Calculated properties

r²SCAN+D4 run on LiAgSe (space group R-3m, no. 166) finished: shear modulus = 15 GPa, Young's modulus = 42 GPa
r²SCAN+rVV10 run on ZrS2 (space group P-3m1), (0001) surface finished: ionization potential = 6.77 eV [measured: ZrS2 (P-3m1): ionisation energy = 6.9 eV (single crystal, (001) face, photoemission threshold)]
r²SCANh run on PbTiO3 (space group P63mc) (remark: without LO-TO splitting) finished: highest zone-center phonon = 834 cm-1 [measured: PbTiO3 (tetragonal, P4mm): highest zone-centre phonon = 794 cm⁻¹ (single crystal, A1(LO3) mode, Raman)]
DFT (r2SCAN) run on W2ReB2C2 (space group P6_3mc, no. 186) finished: bulk modulus = 382 GPa
Boltzmann equation in PET-MAD, on a structure that the potential relaxed and DFT didn't run on Cs2HgGeTe2Se2 (space group C2/c, no. 15), temperature: 300 finished: mean width of the phonons, as a share of their frequency, at 300 K by the Boltzmann equation in a learned potential = 18.80 %
r²SCAN+U run on Li2AgCu3O6 (space group C2/m, no. 12) finished: theoretical least direct gap = 0.66 eV
DFT (r2SCAN) run on MgAl2SiAs4 (space group I-4, no. 82), temperature: 300 finished: lattice thermal conductivity along c at 300 K by the Boltzmann equation in r2SCAN = 32.31 W/(m K)
r²SCAN+U run on Al3CrO6 (space group R3, no. 146), temperature: 300, grain: 20 (remark: without scattering by spins) finished: lattice thermal conductivity in its best direction at 300 K by the Boltzmann equation in r2SCAN+U = 29.77 W/(m K), mean lattice thermal conductivity with one isotope of each element at 300 K by the Boltzmann equation in r2SCAN+U = 28.81 W/(m K), lattice thermal conductivity along a at 300 K by the Boltzmann equation in r2SCAN+U = 28.17 W/(m K), lattice thermal conductivity along b at 300 K by the Boltzmann equation in r2SCAN+U = 28.17 W/(m K), lattice thermal conductivity along c at 300 K by the Boltzmann equation in r2SCAN+U = 29.77 W/(m K)
linear response in PBEsol run on BeNbTe (space group Cmcm, no. 63) finished: electron-phonon coupling λ = 0.93
DFT (r2SCAN) run on W5Pd4Se (space group P4/mmm, no. 123) finished: theoretical band gap = 0.00 eV
r²SCAN+rVV10 run on SiTe4 (space group P-4, no. 81) finished: density = 5.23 g/cm³, energy above competing phases = 102 meV/atom, cohesive energy = 2.89 eV/atom
hybrid DFT (HSE06) run on ZnAlON (space group P3m1, no. 156), temperature: 300, grain: 20 finished: lattice thermal conductivity along c at 300 K by the Boltzmann equation in HSE06 = 49.87 W/(m K)
r²SCAN+U run on Mn3H2F8 (space group C2/m, no. 12) finished: volume = 11.9 Å³/atom
DFT (r2SCAN) run on HfMo6S8 (space group R-3, no. 148) finished: shear modulus = 52 GPa, Young's modulus = 137 GPa
r²SCAN+rVV10 run on CuSbSe (space group Pbcn, no. 60) finished: density = 6.00 g/cm³, energy above competing phases = 37 meV/atom, cohesive energy = 3.34 eV/atom
r²SCAN+rVV10 run on Ca2AuBi (space group Fm-3m, no. 225) finished: bulk modulus = 48 GPa